Crystal, Space group, System, expt., Functional, Result
3R-CuRhO2, -, -, "optical gap 1.9 eV (roughly, at an unstated temperature, by diffuse reflectance, on a powder)", HSE06, calculated bandgap energy 2.25 eV
rocksalt cesium fluoride, -, "(001) biaxial strain, ε = -1%", "unstrained CsF (NaCl structure, Fm-3m): band gap 9.8 eV", r²SCAN, calculated bandgap energy 6.14 eV
cubic In4SbAs3, P-43m, -, -, PBE, InAs–InSb mixing energy (F-43m endmembers as reference) 16.86 meV atom⁻¹
tetragonal intermetallic AgLi, I4_1/amd, fixed AgAl cell, -, LDA, calculated bandgap energy 0.00 eV